Computed values

## Ni₃CoB₂ in Fmm2
PET-OMat-S (machine-learned potential) results
V/N: 9 Å³ per atom

## AlIn₂PAs₂ in Cm
PET-MAD-S 1.6+D3(BJ) (machine-learned potential) results
V/N: 25 Å³ per atom

## ordered NbBr₂.₅Cl₁.₅ in Cm
PBE+D3(BJ) results
V/N: 27 Å³ per atom

## Cd₃Nb₂SbP₃ in R3m
PET-OMAD-S (machine-learned potential) results
V/N: 23 Å³ per atom

## CdHgSTe in P3m1
SevenNet-l3i5 (machine-learned potential) results
V/N: 31 Å³ per atom

## CrB-type CaSi in Cmcm
PBEsol results
V/N: 23 Å³ per atom
observed: volume 24.22 Å³/atom (diffraction)

## Co₂MoTiSi₂ in Pmc2₁
PBEsol results
V/N: 12 Å³ per atom

## fluorite-type scandium(II) hydride in Fm3̄m
r2SCAN results
V/N: 9 Å³ per atom
observed: volume 9.12 Å³/atom (diffraction)

## MoCrW₂O₁₂ in Amm2
PET-MAD-S 1.6 (machine-learned potential) results
V/N: 14 Å³ per atom

## ZrTiN2 in R-3m
MACE-MPA-0 (machine-learned potential) results
V/N: 11 Å³ per atom

## Fe₂Cr₃ in C2/m
LDA results
V/N: 11 Å³ per atom

## Hg₃Ru₉BC₂ in P3̄m1
SevenNet-0 (machine-learned potential) results
V/N: 14 Å³ per atom

## CaB2SnO6 in R-3
PBEsol results
V/N: 11 Å³ per atom
observed: volume 10.96 Å³/atom (diffraction)

## ordered AlP₀.₅Sb₀.₅ in Cm
PBE results
V/N: 25 Å³ per atom

## Al3GaO6 in Cm
PBEsol results
V/N: 10 Å³ per atom

## CoFeB₂ in I4̄m2
MACE-MPA-0 (machine-learned potential) results
V/N: 8 Å³ per atom